rhombohedral rubidium potassium gold selenide (Rb2KAuSe2) (R3m, No. 160) | DFT (PBEsol) | mean atomic volume 35.7 A^3/atom
rock-salt InAs (Fm-3m) | DFT (PBE) | mean atomic volume 23.8 A^3/atom [lab value: InAs (F-43m): volume = 27.79 Å³/atom (diffraction)]
Tl3CdSbO5 (P-1) | r2SCAN+rVV10 | mean atomic volume 17.6 A^3/atom
orthorhombic MoIrPt intermetallic (Pnma, No. 62) | r2SCAN meta-GGA | mean atomic volume 14.8 A^3/atom
tetragonal K2VBr4F2 (I4/mmm, No. 139) | r2SCAN+U | mean atomic volume 27.2 A^3/atom
KInSe2 (I-42d) | r2SCAN+rVV10 | mean atomic volume 31.5 A^3/atom [lab value: KInSe2 (C2/c): volume = 31.17 Å³/atom (diffraction)]
monoclinic KY(SO4)2 (C2, No. 5) | DFT (PBEsol) | mean atomic volume 14.2 A^3/atom
orthorhombic tantalum iron boride (TaFeB4) (Cmmm, No. 65) | r2SCAN meta-GGA | mean atomic volume 8.2 A^3/atom
monoclinic gallium aluminum chromium oxide (GaAl2CrO6) (Cm, No. 8) | r2SCAN+U | mean atomic volume 9.9 A^3/atom
orthorhombic U2Ge3Si3 (Pmmm, No. 47) | r2SCAN meta-GGA | mean atomic volume 17.6 A^3/atom
Ta6Ni16Si7 G phase | r2SCAN meta-GGA | mean atomic volume 11.9 A^3/atom
hexagonal lanthanum gallium iodide (La2Ga2I) (P6_3/mmc, No. 194) | DFT (PBE) | mean atomic volume 28.6 A^3/atom
NaMnCrO4 (P21/m) | r2SCAN+rVV10 | mean atomic volume 11.3 A^3/atom
CaLu2Se4 (Fd-3m) | r2SCAN+rVV10 | mean atomic volume 29.0 A^3/atom
RbAgF3 (Pm-3m) | r2SCAN meta-GGA | mean atomic volume 16.5 A^3/atom [lab value: RbAgF3 (I4/mcm): volume = 16.94 Å³/atom (diffraction)]
orthorhombic YPdSn intermetallic (Pnma, No. 62) | r2SCAN meta-GGA | mean atomic volume 22.1 A^3/atom